Simulation summary

compound, space group, case, functional, result, expt.
Ge2 H6 O2 S1, Cmcm, -2.25% [010] uniaxial strain, DD-r2SCANH, calculated minimum direct energy gap 5.953 eV, -
In6 O12 W1, R3̄, +0.75% (112̄0) biaxial strain, DFT (PBEsol), calculated minimum direct energy gap 2.038 eV, -
C₃H₃IN₂O₃, P2₁/m, external pressure of 3 GPa, HSE06+D3(BJ), calculated minimum direct energy gap 3.466 eV, -
F4 O2 Rb2 Te1, I4/m, -0.75% [100] uniaxial strain, hybrid DFT (HSE06), "calculated minimum direct energy gap 5.383 eV; median energy of optical excitations 14.93 eV; energy relative to the unstrained structure 0.133 meV per atom; σ (uniaxial, tension positive) -0.102 GPa", -
Au1 Sc1 Te2, I4̄2d, -, SCAN, calculated minimum direct energy gap 1.455 eV, -
Ga2 Mg2 S5, P3̄m1, -, HSE06+D3, calculated minimum direct energy gap 2.446 eV, -
Pb3ZnSSe3, Cm, -, HISS, calculated minimum direct energy gap 1.941 eV; harmonic average of the effective mass of holes over crystal directions 0.400 m_e, -
tin dioxide (SnO₂), I4/m, under +2.25% shear between [100] and [001], DFT (PBEsol), calculated minimum direct energy gap 2.046 eV, "unstrained SnO2 (P42/mnm): band gap 3.6 eV (300 K, optical)"
Ba1 Li4 Sb2, R3̄m, under +4.5% shear between [0001] and [112̄0], HSE03, calculated minimum direct energy gap 1.502 eV; median energy of optical excitations 3.711 eV, -
Ag1 Cu1 S1 Se2 Si1, P2₁, -, DFT (PBEsol), calculated minimum direct energy gap 0.912 eV, -
As1 Br2 Cl1 Sr3, P4/mmm, -1% (001) biaxial strain, WC, calculated minimum direct energy gap 1.418 eV, -
C2N2Se, Cmce, -, mTASK, calculated minimum direct energy gap 5.031 eV, -
C1 Ge4 Si1 Sn4, P1, -, hybrid DFT (HSE06), calculated minimum direct energy gap 0.427 eV, -
Rb2 Se1 Te1 Tl2, C2/c, at the lattice parameters of Cs₂Rb₂TeSe, r2SCANh, calculated minimum direct energy gap 1.760 eV, -
Ga4 In1 P4 Sb1, Imm2, "(001) biaxial strain, ε_∥ = +2%, ε_⊥ = 0", hybrid DFT (HSE06), calculated minimum direct energy gap 0.765 eV; energy relative to the unstrained structure 8.868 meV per atom; direction-averaged in-plane stress σ_ip (positive for tension) 3.137 GPa, -
As1 B6 N1 P4, P3m1, external pressure of 10 GPa, TASK, calculated minimum direct energy gap 0.659 eV, -